First-principles data

optPBE-vdW gives AgCd₂GaTe₄ (space group I-42m) an atomic volume of 34.3 Å³ per atom.
r2SCAN+D4 gives Rb₄CsH₅ (space group R-3m) an atomic volume of 27.3 Å³ per atom.
r2SCAN+D3(BJ) gives SbPS (space group P1) an atomic volume of 26.2 Å³ per atom.
PBEsol predicts that Cu₃InGa₂Te₆ (space group Cm) has an atomic volume of 27.7 Å³ per atom.
HSE06 predicts that InSe (space group I4/mcm) has an atomic volume of 28.5 Å³ per atom.
HSE06 predicts that Ga₂NSb (space group Pmc2₁) (-1.2% uniaxial strain along [100]) has an atomic volume of 18.6 Å³ per atom.
mBEEF predicts that MgZnS₂ (space group I-42d) has an atomic volume of 21.4 Å³ per atom.
r2SCAN predicts that AgSeO3 (space group P21/m) (+3% biaxial strain in the (001) plane) has an atomic volume of 13.0 Å³ per atom.
HSE06 gives AgNiZn₂ (space group P4/mmm) an atomic volume of 13.9 Å³ per atom.
r2SCAN+rVV10 gives NaRb₂TlI₆ (space group R-3) an atomic volume of 42.1 Å³ per atom.
PET-OMat-S (machine-learned potential) predicts that Zn₈S₆SeTe (space group R3m) has an atomic volume of 21.7 Å³ per atom.
LDA predicts that Ge₄P₅N₃ (space group R3) has an atomic volume of 13.6 Å³ per atom.
PET-OMat-S (machine-learned potential) predicts that CaAgLaGa (space group F-43m) has an atomic volume of 26.5 Å³ per atom.
SevenNet-l3i5 (machine-learned potential) predicts that Rb2CaPbO4 (space group P2/m) has an atomic volume of 17.5 Å³ per atom.
In the lab, Nb3Ir (Pm-3n) shows a volume of 16.92 Å³/atom (diffraction). LDA predicts that Nb3Ir (space group Pm-3n) has an atomic volume of 16.4 Å³ per atom.
MS-PBEl predicts that Rb₂SO₂F₄ (space group I4/mmm) has an atomic volume of 18.4 Å³ per atom.